Within GGA-PBEsol, Mg4Zn2STe5 [P3m1, No. 156] is found to have an enthalpy of formation of -0.63 eV/atom.

Within r2SCAN meta-GGA, CsCl-type RuGa (-1.5% (001) biaxial strain) is found to have a density of states within about 0.2 eV of the Fermi energy of 0.816 states/eV per atom, a ⟨vF⟩ of 5.167 10⁵ m/s, an elastic strain energy of 6.554 meV per atom and a ⟨σ∥⟩ (tension positive) of -5.052 GPa.

Within BEEF-vdW, W2TiMoS8 [P3m1, No. 156] (+1.6% (0001) biaxial strain, out-of-plane dimension fixed) is found to have an elastic strain energy of 6.964 meV per atom and a ⟨σ∥⟩ (tension positive) of 3.599 GPa.

Co2PtFe8 [C2/m, No. 12] was studied in r2SCAN meta-GGA, where its average nearest-neighbor distance at the 12-coordinate Fe site equals 2.623 Å.

Within mBEEF, CuRhAl4 [Cmmm] (remark: doubtful: it includes the strain energy of another functional's geometry) is found to have an enthalpy of formation of -0.54 eV/atom.

Al2GeSe [I-42d, No. 122] was studied in MS1, where its electron effective mass equals 0.35 m_0.

In the lab, C14H10 (P21) shows a = 8.474, b = 6.172, c = 9.48 Å (299 K, X-ray diffraction, on the paper's own axes). phenanthrene (C14H10) (under 1 GPa) was studied in r²SCAN+D3(BJ) (remark: doubtful: two programs disagree under rVV10), where its lattice parameter c equals 9.085 Å and its volumetric change equals -6.991 %.

AuSnBi [R-3m, No. 166] was studied in r²SCAN-L (remark: doubtful: it includes the strain energy of another functional's geometry), where its enthalpy of formation equals 0.01 eV/atom.

ScMn2Ga5 [I4/mmm] (spins alternating (101) planes) was studied in TM, where its density of states within about 0.4 eV of the Fermi energy equals 0.700 states/eV per atom and its highest spin magnetic moment among all atomic sites equals 2.657 μ_B.

Mg3Sb2O8 [Cmce, No. 64] was studied in r2SCAN meta-GGA, where its electron effective mass equals 0.35 m_0.

Within PET-OMat-S (machine-learned potential), MnCo2 [Fd-3m] is found to have a longitudinal wave velocity of the polycrystalline aggregate of 5.380 km/s, a polycrystalline transverse sound velocity of 2.570 km/s and an elastic-constant Debye temperature TD of 372.8 K.

SnSi2 [Pm] was studied in GGA-PBEsol, where its enthalpy of formation equals 0.13 eV/atom.

Within r2SCAN meta-GGA, Li2HgSnSSe3 [Cm, No. 8] is found to have a hole eff. mass (directional harmonic avg.) of 0.459 m_0.

Within DD-r²SCANH, cubic perovskite KMnCl3 (under 4 GPa) is found to have a net magnetization of 0.00 μB per atom.

Within GGA-PBEsol, FeAg3F7 [Cmmm, No. 65] (+1.8% shear deformation between [100] and [001]) is found to have a R(589 nm) of 1.683 %, a refractive index at a wavelength of 589 nm of 1.197, an extinction coefficient κ (λ = 589 nm) of 0.208, a refractive index at a wavelength of 193 nm of 1.613 and an extinction coefficient κ (λ = 193 nm) of 0.477.

BaInAlO4 [I4mm, No. 107] was studied in WC, where its enthalpy of formation equals -2.29 eV/atom.

Rb2ReCl6 [Fm-3m, No. 225] (same cell size and shape as K2ReCl6) was studied in GGA-PBEsol, where its onset of the high-absorption region (α ≥ 10/μm) equals 2.790 eV, its R(589 nm) equals 14.66 %, its refractive index at a wavelength of 589 nm equals 2.241, its extinction coefficient κ (λ = 589 nm) equals 0.000, its refractive index at a wavelength of 193 nm equals 2.079 and its extinction coefficient κ (λ = 193 nm) equals 0.553.

Within r2SCAN meta-GGA, V4Fe4Co [I4/mmm, No. 139] (remark: doubtful) is found to have a net magnetization of 0.31 μB per atom.

When unstrained Fe2B (tetragonal CuAl2-type, I4/mcm) is measured, the ordered moment is 1.9 μB (for Fe). When unstrained Fe2B (tetragonal, I4/mcm) is measured, the magnetic anisotropy constant is -0.43 MJ/m³ (293 K). Fe2B [I4/mcm] (-2.4% biaxial strain in the (001) plane) was studied in GGA-PBEsol, where its density of states within about 0.2 eV of the Fermi energy equals 0.864 states/eV per atom, its spin polarization near the Fermi level equals -9.49 %, its highest spin magnetic moment among all atomic sites equals 1.592 μ_B, its magnetocrystalline anisotropy K per atom (K > 0 for an easy axis) equals 0.081 meV per atom, its magnetocrystalline anisotropy energy density (positive for an easy axis) equals 1.550 MJ/m³ and its local orbital moment on the most magnetic species equals 0.036 μ_B.

Mn3Al2B2 [Cmmm, No. 65] (ferromagnetic (001) planes stacked antiferromagnetically) was studied in TASK, where its density of states within about 0.4 eV of the Fermi energy equals 0.379 states/eV per atom and its highest spin magnetic moment among all atomic sites equals 2.910 μ_B.

C6H8Tl2O4 [P-1] was studied in TM (remark: doubtful), where its hole eff. mass (directional harmonic avg.) equals 2.119 m_0.

MoS2 [R-3m] (on the lattice of NbS2) was studied in rVV10, where its elastic constant C13 equals 4.90 GPa, its elastic constant C33 equals 38.63 GPa, its elastic constant C44 equals 6.87 GPa and its Poisson's ratio (Voigt–Reuss–Hill average) equals 0.188.

CsHF2 [P63/mmc] was studied in SevenNet-0 (machine-learned potential), where its V/N equals 24.3 Å³ per atom.

Ga4Al2AsSb5 [C2, No. 5] (-0.5% (001) biaxial strain) was studied in HSE06 hybrid DFT, where its calculated E_gap equals 1.17 eV.